Computed values

orthorhombic ScRu4Ga3 (Pmmm) was studied in DFT-r2SCAN (remark: the magnetic order is undecided), where its maximum local magnetic moment equals 0.54 μ_B, its magnetic polarization J equals 0.11 T, its absolute spin polarisation at the Fermi level equals 31 % and its min(E_non-FM) − EFM equals 4 meV per magnetic atom.

Within r²SCAN+rVV10, tetragonal MgMnGa4Se8 (P-4) is found to have a maximum local magnetic moment of 4.28 μ_B, a magnetic polarization J of 0.00 T and a min(E_non-FM) − EFM of -6 meV per magnetic atom.

Fe2Rh5Si (P4/mmm) was studied in DFT-r2SCAN, where its maximum local magnetic moment equals 3.44 μ_B, its magnetic polarization J equals 0.94 T, its absolute spin polarisation at the Fermi level equals 25 % and its min(E_non-FM) − EFM equals 32 meV per magnetic atom.

orthorhombic DyTcFe (Imma) was studied in DFT-r2SCAN (remark: 4f moments left out), where its maximum local magnetic moment equals 2.80 μ_B, its magnetic polarization J equals 0.00 T, its absolute spin polarisation at the Fermi level equals 0.00 % and its min(E_non-FM) − EFM equals -4 meV per magnetic atom.

Within r²SCAN+U, Cu11O2(AsO4)6 (P-1) (remark: the magnetic order is undecided) is found to have a maximum local magnetic moment of 0.73 μ_B, a magnetic polarization J of 0.12 T and a min(E_non-FM) − EFM of -10 meV per magnetic atom.

Within DFT-r2SCAN, tetragonal Fe7PtN2 (P4/mmm) is found to have a maximum local magnetic moment of 3.07 μ_B, a magnetic polarization J of 2.05 T, an absolute spin polarisation at the Fermi level of 55 % and a min(E_non-FM) − EFM of 29 meV per magnetic atom.

Within r²SCAN+U, monoclinic PtCrSbO6 (P21) is found to have a maximum local magnetic moment of 2.45 μ_B, a magnetic polarization J of 0.00 T and a min(E_non-FM) − EFM of -6 meV per magnetic atom.

Co9Si4B2 (I-42m) was studied in DFT-r2SCAN, where its maximum local magnetic moment equals 0.85 μ_B, its magnetic polarization J equals 0.50 T, its absolute spin polarisation at the Fermi level equals 17 % and its min(E_non-FM) − EFM equals 44 meV per magnetic atom.

Within r²SCAN+U+rVV10, trigonal ScCrBr6 (P-31c) (remark: the magnetic order is undecided) is found to have a maximum local magnetic moment of 2.91 μ_B, a magnetic polarization J of 0.00 T and a min(E_non-FM) − EFM of 0.0 meV per magnetic atom.

Within DFT-r2SCAN, tetragonal Mn2Pd3 (I4/mmm) is found to have a maximum local magnetic moment of 4.08 μ_B, a magnetic polarization J of 0.00 T, an absolute spin polarisation at the Fermi level of 0.00 % and a min(E_non-FM) − EFM of -151 meV per magnetic atom. In experiments on Mn2Pd3 (phase not stated), the ordered moment is 4.1 μB (for Mn, neutron diffraction).

CaVO2 (R-3m) was studied in DFT-r2SCAN, where its maximum local magnetic moment equals 2.12 μ_B, its magnetic polarization J equals 0.00 T and its min(E_non-FM) − EFM equals -176 meV per magnetic atom.

Within r²SCAN+U, juangodoyite Na2Cu(CO3)2 (remark: the magnetic order is undecided) is found to have a maximum local magnetic moment of 0.69 μ_B, a magnetic polarization J of 0.09 T and a min(E_non-FM) − EFM of 0.0 meV per magnetic atom.

Mn3Ta2O8 (I41/a) was studied in r²SCAN+U, where its maximum local magnetic moment equals 4.30 μ_B, its magnetic polarization J equals 0.00 T and its min(E_non-FM) − EFM equals -20 meV per magnetic atom.

tetragonal AlTa2O6 (P42/mnm) was studied in r²SCAN0, where its maximum local magnetic moment equals 0.19 μ_B, its magnetic polarization J equals 0.00 T and its min(E_non-FM) − EFM equals -6 meV per magnetic atom.

Within DFT-r2SCAN, rhombohedral Sr2ZnAl (R3m) (remark: the magnetic order is undecided) is found to have a maximum local magnetic moment of 0.02 μ_B, a magnetic polarization J of 0.01 T and an absolute spin polarisation at the Fermi level of 3 %.

Within DFT-r2SCAN, cubic Y6Al2O (Fm-3m) is found to have a maximum local magnetic moment of 0.07 μ_B, a magnetic polarization J of 0.00 T and an absolute spin polarisation at the Fermi level of 0.00 %.

Within DFT-HSE06, orthorhombic NaV2O4 (Pmmn) (remark: the magnetic order is undecided) is found to have a maximum local magnetic moment of 1.46 μ_B, a magnetic polarization J of 0.42 T and a min(E_non-FM) − EFM of 0.0 meV per magnetic atom.

rhombohedral TiVN2 (R-3m) was studied in DFT-r2SCAN, where its maximum local magnetic moment equals 1.40 μ_B, its magnetic polarization J equals 0.00 T, its absolute spin polarisation at the Fermi level equals 0.00 % and its min(E_non-FM) − EFM equals -197 meV per magnetic atom.

orthorhombic potassium ferrate (Pnma) was studied in r²SCAN+U (remark: the magnetic order is undecided), where its maximum local magnetic moment equals 1.42 μ_B, its magnetic polarization J equals 0.00 T and its min(E_non-FM) − EFM equals -1 meV per magnetic atom.

Within DFT-r2SCAN, monoclinic Gd2GeO5 (P21/c) (remark: the magnetic order is undecided) is found to have a maximum local magnetic moment of 6.86 μ_B, a magnetic polarization J of 0.00 T and a min(E_non-FM) − EFM of -2 meV per magnetic atom.

Within r²SCAN+rVV10, monoclinic LuMoO4 (C2/c) is found to have a maximum local magnetic moment of 0.45 μ_B, a magnetic polarization J of 0.00 T and a min(E_non-FM) − EFM of -2 meV per magnetic atom.

Within DFT-r2SCAN, cubic V6NiGe (Pm-3) is found to have a maximum local magnetic moment of 0.41 μ_B, a magnetic polarization J of 0.35 T, an absolute spin polarisation at the Fermi level of 24 % and a min(E_non-FM) − EFM of 9 meV per magnetic atom.

MnFe8 (R-3) was studied in DFT-r2SCAN (remark: the magnetic order is undecided), where its maximum local magnetic moment equals 3.44 μ_B, its magnetic polarization J equals 2.66 T, its absolute spin polarisation at the Fermi level equals 68 % and its min(E_non-FM) − EFM equals 1 meV per magnetic atom.

CeIrAl4Si2 (P4/mmm) was studied in DFT-r2SCAN (remark: the magnetic order is undecided), where its maximum local magnetic moment equals 0.93 μ_B, its magnetic polarization J equals 0.00 T, its absolute spin polarisation at the Fermi level equals 0.00 % and its min(E_non-FM) − EFM equals -1 meV per magnetic atom. In experiments on it, the ordered moment is 1.41 μB (for Ce, at 3.2 K, by neutron diffraction, on a powder).